crystal & space group & case & expt. & functional & remark & result \\
\hline
diiron boride & #140 & - & ordered moment 1.9 μB (tetragonal CuAl2-type, for Fe) & DFT (PBEsol) & - & DOS near E$_{F}$ (about ±0.4 eV) 0.876 states/eV per atom; spin polarization near the Fermi level -4.44 %; largest single-site spin moment (m$_{max}$) 1.691 μB \\
Ba2SrCa & F-43m & (110) surface, 9.9 Å film & - & r2SCAN meta-GGA & doubtful & DOS near E$_{F}$ (about ±0.2 eV) 1.364 states/eV per atom \\
AgIn$_{3}$La$_{3}$Rh$_{2}$ & #189 & (10$\bar{1}$0) facet, thickness t = 13.1 Å & - & r2SCAN meta-GGA & - & nearest-neighbor distance averaged over all atoms 2.868 Å; extent of the slab's atomic coordinates along the surface normal 11.98 Å; shortest interatomic contact 2.727 Å \\
AsScTeY & #160 & (11$\bar{2}$0) facet, thickness t = 4.0 Å & - & optPBE-vdW & - & electron work function 4.12 eV \\
F$_{8}$Fe$_{2}$Hf & #121 & (110) facet, thickness t = 3.5 Å & - & HSE06 hybrid DFT & - & largest single-site spin moment (m$_{max}$) 3.570 μB \\
Ru5CuAl6 & C2/m & Pb substituting for Al (next to 6 Al, 2 Cu and 6 Ru), 1 in 12 & - & HSEsol & - & DOS near E$_{F}$ (about ±0.4 eV) 0.262 states/eV per atom \\
SiC & Cm & B substituting for C (site 3 of 7), 14.3% B & - & HSEsol & - & DOS near E$_{F}$ (about ±0.4 eV) 0.102 states/eV per atom \\
Hf$_{2}$InZn & - & thin (110)-oriented layer, ≈8 Å thick, In → Al substitution at the outermost In sites & - & DFT-LDA & - & electron work function 3.65 eV \\
Mg$_{5}$Sn$_{2}$ & #72 & (010) facet, thickness t = 14.1 Å & - & HSE06 hybrid DFT & doubtful & DOS near E$_{F}$ (about ±0.2 eV) 0.379 states/eV per atom \\
AuZr$_{8}$ & #139 & (001) facet, thickness t = 4.2 Å & - & r2SCAN+SOC & - & electron work function 3.67 eV \\
Al$_{5}$CoNi$_{4}$ & #12 & - & - & HSE06 hybrid DFT & doubtful: it includes the strain energy of another functional's geometry & heat of formation -0.64 eV/atom \\
Sb$_{2}$Se$_{2}$Te & #166 & - & - & GW (G0W0 from r2SCAN) & - & computed largest eigenvalue gap in the neighborhood of the Fermi level 0.659 eV; computed highest occupied to lowest unoccupied eigenvalue gap 0.659 eV \\
STe$_{3}$Zn$_{4}$ & #121 & (100) facet, thickness t = 11.8 Å & - & r2SCAN meta-GGA & - & VBM depth below vacuum 4.89 eV \\
C$_{2}$N$_{2}$Nb$_{3}$Ti & #139 & - & - & HSE06 hybrid DFT & - & computed bandgap energy 0.00 eV \\
AlB2-type manganese diboride & #191 & - & a = 3.009, c = 3.039 Å & r2SCAN meta-GGA & - & lattice parameter a 3.008 Å; unit cell dimension c 3.026 Å \\
Pt$_{2}$Sn$_{5}$ & #166 & (10$\bar{1}$1) facet, thickness t = 11.7 Å & - & OFR2 & doubtful: it includes the strain energy of another functional's geometry & γ$_{surf}$ 0.60 J/m2 \\
LiO$_{2}$Sb & #129 & - & - & SevenNet-0 (machine-learned potential) & - & V/N 13.4 Å3/atom \\
Ti4Hf3C3N4 & I4mm & - & - & r2SCAN meta-GGA & - & heat of formation -1.55 eV/atom \\
Cu$_{4}$Ge$_{2}$SSe$_{5}$ & #1 & - & - & HSE06 hybrid DFT & - & V/N 21.2 Å3/atom \\
Al$_{3}$As$_{4}$Ga & #156 & neutral arsenic vacancy defect (VAs) (site 4 of 8), 64 atoms per supercell & - & r2SCAN+D3(BJ)-ATM & doubtful & net spin magnetisation per cell 1 μB \\
AlC$_{2}$Ta$_{2}$Zr$_{3}$ & #156 & neutral tantalum vacancy defect (VTa) (site 1 of 2), 32 atoms per supercell & - & r2SCAN meta-GGA & - & DOS near E$_{F}$ (about ±0.4 eV) 0.541 states/eV per atom \\
ordered LiBr$_{0.5}$I$_{0.5}$ & #122 & (1 1 0) surface, 6.4 Å film & - & HSE06 hybrid DFT & - & γ$_{surf}$ 0.15 J/m2 \\
Cu$_{4}$PdY$_{5}$ & #123 & (110) facet, thickness t = 9.7 Å & - & r2SCAN meta-GGA & - & electron work function 3.23 eV \\
FeIr$_{2}$Ni$_{8}$ & #12 & (110) facet, thickness t = 10.3 Å & - & DFT (PBEsol) & - & electron work function 4.94 eV \\